{"formula": "Ti5C2N3", "sg": "P-6m2, #187", "xc": "r²SCAN", "formation enthalpy [eV per atom]": -1.07}
{"formula": "CuTaO3", "sg": "R-3", "xc": "PBEsol", "formation enthalpy [eV per atom]": -2.03}
{"formula": "B3AlN2As2", "sg": "Cm, #8", "xc": "HSE06", "formation enthalpy [eV per atom]": -0.23}
{"formula": "In4B2As3Sb3", "sg": "P3m1, #156", "xc": "rev-vdW-DF2", "formation enthalpy [eV per atom]": 0.36}
{"formula": "Zn2Y", "sg": "Fd-3m, #227", "xc": "MS2", "formation enthalpy [eV per atom]": -0.36, "measured": "Zn2Y (Imma): formation enthalpy = -143.8 kJ/mol (powder, 298 K, zinc vapour pressure by dew point)"}
{"formula": "LiMgBN2", "sg": "I-4m2, #119", "xc": "PBEsol", "formation enthalpy [eV per atom]": -0.97}
{"formula": "InZn4Al2", "sg": "C2/m, #12", "xc": "PET-OMAD-S (machine-learned potential)", "remark": "doubtful", "formation enthalpy [eV per atom]": 0.07}
{"formula": "CsZnSbBr4Cl2", "sg": "C2, #5", "xc": "r²SCAN", "formation enthalpy [eV per atom]": -1.27}
{"formula": "ordered Zr0.5Ti0.5CoSi", "sg": "Imma, #74", "xc": "LDA", "formation enthalpy [eV per atom]": -0.87}
{"formula": "Mg4Te3Se", "sg": "Pmm2", "xc": "LAK", "formation enthalpy [eV per atom]": -1.07}
{"formula": "Nb4TaMo", "sg": "P-3m1, #164", "xc": "MACE-MPA-0 (machine-learned potential)", "formation enthalpy [eV per atom]": -0.04}
{"formula": "Cs2SrSn2Se3S", "sg": "Cm, #8", "xc": "r²SCAN", "formation enthalpy [eV per atom]": -1.27}
{"formula": "SrSn3S4", "sg": "R-3m, #166", "xc": "LDA", "formation enthalpy [eV per atom]": -1.10}
{"formula": "CdAlAsSe", "sg": "R3m, #160", "xc": "SevenNet-0+D3(BJ) (machine-learned potential)", "formation enthalpy [eV per atom]": -0.50}
{"formula": "ordered Sc0.875Ga0.125N", "sg": "I4/mmm, #139", "xc": "r²SCAN", "formation enthalpy [eV per atom]": -1.92}
{"formula": "Ca2ZrPbO6", "sg": "R3, #146", "xc": "r²SCAN", "formation enthalpy [eV per atom]": -2.76}
{"formula": "LaTiPt2Ga", "sg": "I-4m2, #119", "xc": "HSE06", "formation enthalpy [eV per atom]": -1.06}
{"formula": "RhCu4Al5", "sg": "P4/mmm", "xc": "LDA", "remark": "doubtful: it includes the strain energy of another functional's geometry", "formation enthalpy [eV per atom]": -0.37}
{"formula": "ordered CsBa0.5Sr0.5Cl3", "sg": "P4/m, #83", "xc": "BEEF-vdW", "formation enthalpy [eV per atom]": -2.51}
{"formula": "Y3GeS2", "sg": "P-3m1", "xc": "PBEsol", "formation enthalpy [eV per atom]": -1.75}
{"formula": "Ba2TiPbO6", "sg": "Fm-3m, #225", "xc": "MACE-MPA-0 (machine-learned potential)", "formation enthalpy [eV per atom]": -2.52}
{"formula": "SrBi2S4", "sg": "R-3m, #166", "xc": "r2SCAN+rVV10", "formation enthalpy [eV per atom]": -1.05}
{"formula": "TiFe2Co2Au", "sg": "Imm2, #44", "xc": "MACE-MPA-0 (machine-learned potential)", "formation enthalpy [eV per atom]": -0.16}
{"formula": "aluminum niobate (AlNbO4)", "sg": "Cmmm, #65", "xc": "HSE06", "remark": "doubtful: it includes the strain energy of another functional's geometry", "formation enthalpy [eV per atom]": -2.92}